[DFT-PBE] Al4 Co2 Mo1 Ti1 (Pmm2): average DOS within approximately ±0.2 eV of the Fermi level = 0.863 states/eV per atom, degree of spin polarisation around E_F = -15.52 %, max. atomic spin moment m_s = 1.126 μ_B
[DFT (LDA)] alpha-Ge₃N₄: static dielectric constant ε_0 = 10; vs lab value: Ge3N4 (phase not stated): static permittivity = 6.5 (film)
[DFT-PBEsol] As5 Ga1 In4 (R3m), at 2 GPa: atomic volume = 26 Å^3/atom
[HSE06@PBE] K2SeBr6 (Fm-3m): calculated min. direct gap = 2.753 eV
[DFT-PBEsol] zinc-blende CuBr, -1% biaxial strain in the (111) plane: frequency of the lowest Γ-point optical mode (negative values denote imaginary frequencies) = 150.2 cm^-1
[DFT-PBEsol] La3YAl4O12 (Im-3m), at 12 GPa: calculated min. direct gap = 3.405 eV
[DFT-PBEsol] layered perovskite Sr₂RuO₄ (I4/mmm): atomic volume = 13 Å^3/atom; vs lab value: volume = 13.75 Å³/atom (diffraction)
[DFT-PBEsol] Co1 Ir2 (P-3m1), +2% biaxial strain in the (0001) plane: strain component in the direction normal to (0001) = -1.004 %